First-principles data

According to PBEsol, LiGaAs (P6₃/mmc, no. 194) (remark: without LO-TO splitting) has a maximum zone-center phonon frequency (no LO-TO splitting) of 370 cm⁻¹.
At the PBEsol level, CaC₂ (calcium acetylide) (I4/mmm, no. 139) (remark: without LO-TO splitting) shows a maximum zone-center phonon frequency (no LO-TO splitting) of 1876 cm⁻¹. Experiment gives CaC2 (I4/mmm) a highest zone-centre phonon of 1864 cm⁻¹ (powder, Raman at room temperature).
At the PBEsol level, TaNbMo (P3m1, no. 156) (remark: without LO-TO splitting) shows a maximum zone-center phonon frequency (no LO-TO splitting) of 212 cm⁻¹.
According to LDA, LuZnSn (F4̄3m, no. 216) (remark: without LO-TO splitting) has a maximum zone-center phonon frequency (no LO-TO splitting) of 187 cm⁻¹.